r2SCAN meta-GGA predicts that CdHg4Se2Te3 [I-4m2] has a volume of 33.0 Å³/atom. AM05 gives a S-on-O substitution (SO) (site 3 of 4) in ZnBa2O3 [C2/c] (substitution level 1/12) (remark: doubtful: it includes the strain energy of another functional's geometry) a substitution energy of 1.97 eV. r2SCAN meta-GGA gives a (11-20) slab of Cu2LaP2 [P-3m1] (thickness t = 7.9 Å) a surface energy of 0.88 J/m2. DFT (PBEsol) gives AlPd6Ba2Sb [R-3m] a density of states within about 0.2 eV of the Fermi level of 0.352 states/eV per atom, a shear modulus (Hill average) of 15.00 GPa, a Young's modulus (Hill average) of 42.44 GPa, an elastic constant C11 of 134.4 GPa, an elastic constant C12 of 70.56 GPa and an elastic constant C13 of 59.74 GPa. r2SCAN meta-GGA gives the (100) surface of BaAuAgGe2 [I-4m2] (9.1 Å film) a density of states within about 0.2 eV of the Fermi level of 0.416 states/eV per atom. HSE06 hybrid DFT gives a (100) slab of BiInMg2 [Pmmn] (thickness t = 13.3 Å) (remark: doubtful: the cells may differ in a second way, such as a distortion that only some of them made, so their differences needn't come from the stated change) a density of states within about 0.2 eV of the Fermi level of 0.415 states/eV per atom. DFT-LDA gives a neutral Sn vacancy (VSn) in ZnSnSe2 [P63mc] (32-atom supercell) a calculated widest gap near the Fermi level of 0.454 eV and a calculated gap between filled and empty levels of 0.000 eV. HISS gives the (100) surface of ZnP2 [Pna21] (9.2 Å film) a calculated band gap of 2.35 eV. As measured, bulk ZnP2 (P41212) has a band gap of 2.21 eV (optical spectra). r²SCAN+SOC gives a (101) slab of Pd2Nb3 [I4/mmm] (thickness t = 5.5 Å) a density of states within about 0.2 eV of the Fermi level of 0.996 states/eV per atom. DFT (PBEsol) gives a Pb-on-Al substitution (PbAl) in AlAgPdHf [F-43m] (substitution level 1/8) a density of states within about 0.4 eV of the Fermi level of 0.371 states/eV per atom. rVV10 gives a 2D sheet of PtSnVSe6 [Cm] (2-layer) a density of states within about 0.2 eV of the Fermi level of 0.368 states/eV per atom, a spin polarisation near the Fermi level of 70.70 % and a largest spin moment on one atom of 1.187 μB. HSE06 hybrid DFT gives Ca substituting for Pt (site 3 of 3) in PtS [P42/m] (6.25% Ca) a lattice constant a of 6.485 Å, a lattice constant c of 6.683 Å, a mean distance from the doped site to its 4 nearest neighbours of 2.643 Å and a change in volume per atom of 2.978 %. HISS gives In2Ag3AuNi6 [P3m1] a density of states within about 0.4 eV of the Fermi level of 0.414 states/eV per atom. r²SCAN+SOC gives a neutral Y vacancy in Ca3Y [P4/nmm] (32-atom cell, Ca-rich) (remark: doubtful: it includes the strain energy of another functional's geometry) a formation energy of 2.04 eV. HSEsol+SOC predicts that Pt3Ba [R-3m] has a calculated band gap of 0.00 eV. HSE06 hybrid DFT gives a Nb-on-Mo substitution (NbMo) in MoZrS2Te2 [P3m1] (substitution level 1/4) a density of states within about 0.4 eV of the Fermi level of 0.205 states/eV per atom.